A Tl dopant on a Cd site (Tl_{Cd}) in CdCu2S2Se2Si [C2] (1 out of 4) was studied in r2SCAN meta-GGA, where its cell length a equals 11.78 angstrom, its unit cell dimension b equals 5.664 angstrom, its lattice parameter c equals 5.675 angstrom, its mean distance between the dopant and its 4 nearest neighbours equals 2.782 angstrom and its atomic volume change ΔΩ/Ω0 equals 1.508 %.

KNa2P (potassium sodium phosphide) [Pmmn] was studied in HSE06 hybrid DFT, where its cell length a equals 4.923 angstrom, its unit cell dimension b equals 6.445 angstrom, its lattice parameter c equals 7.080 angstrom, its D_calc equals 1.716 g/cc, its average nearest-neighbor distance equals 3.062 angstrom and its minimum distance between any two atoms equals 2.924 angstrom.

In2Te5(I) was studied in r2SCAN+D3(BJ), where its cell length a equals 4.345 angstrom, its unit cell dimension b equals 16.64 angstrom, its lattice parameter c equals 13.65 angstrom and its lattice parameter β (conventional cell) equals 91.31 deg. In the lab, it shows a = 4.39, b = 16.39, c = 13.52 Å (on the paper's own axes).

MgAuP (magnesium gold phosphide) [P3m1] was studied in r2SCAN meta-GGA, where its cell length a equals 4.137 angstrom and its lattice parameter c equals 8.150 angstrom.

Within r2SCAN meta-GGA, a C dopant on a B site (C_{B}) in YNi4B (yttrium nickel boride) [P6/mmm] (16.7% C-doped) is found to have a cell length a of 4.949 angstrom, a lattice parameter c of 6.867 angstrom, a mean distance between the dopant and its 6 nearest neighbours of 1.976 angstrom and an atomic volume change ΔΩ/Ω0 of -0.269 %.

A Ga dopant on a Si site (Ga_{Si}) in S4Sc5Si [I4/m] (1 out of 4) was studied in r2SCAN meta-GGA, where its cell length a equals 8.343 angstrom, its lattice parameter c equals 5.264 angstrom, its mean distance between the dopant and its 6 nearest neighbours equals 2.636 angstrom and its atomic volume change ΔΩ/Ω0 equals 0.129 %.

Within r2SCAN meta-GGA, a Ru dopant on a Fe site (Ru_{Fe}) in linzhiite (FeSi2) (1 out of 8) is found to have a cell length a of 2.707 angstrom, a lattice parameter c of 5.117 angstrom, a mean distance between the dopant and its 8 nearest neighbours of 2.431 angstrom and an atomic volume change ΔΩ/Ω0 of 2.175 %.

SrIr2SnSb (strontium iridium tin antimonide) [P4/nmm] was studied in r2SCAN meta-GGA, where its cell length a equals 4.445 angstrom and its lattice parameter c equals 11.09 angstrom.

Within r2SCAN meta-GGA, Nb9S8Se [R3m] (near configuration) is found to have a cell length a of 9.951 angstrom, a lattice parameter c of 19.99 angstrom and a shortest Se–Se distance of 3.304 angstrom.

Within r2SCAN meta-GGA, Si substituting for B in In3BN4 [P-43m] (1 in 8) is found to have a cell length a of 4.661 angstrom, a mean distance between the dopant and its 4 nearest neighbours of 1.772 angstrom and an atomic volume change ΔΩ/Ω0 of 1.294 %.

Pd substituting for Sn in SnS2 [I41/amd] (1 in 8) was studied in r2SCAN meta-GGA, where its cell length a equals 7.341 angstrom, its lattice parameter c equals 10.35 angstrom, its mean distance between the dopant and its 6 nearest neighbours equals 2.412 angstrom and its atomic volume change ΔΩ/Ω0 equals -1.914 %.

Mg substituting for Se (site 3 of 3) in HfSe3 [P21/m] (1 in 24) was studied in r2SCAN+rVV10, where its cell length a equals 5.346 angstrom, its unit cell dimension b equals 3.692 angstrom, its lattice parameter c equals 9.440 angstrom, its mean distance between the dopant and its 4 nearest neighbours equals 2.756 angstrom and its atomic volume change ΔΩ/Ω0 equals -2.240 %.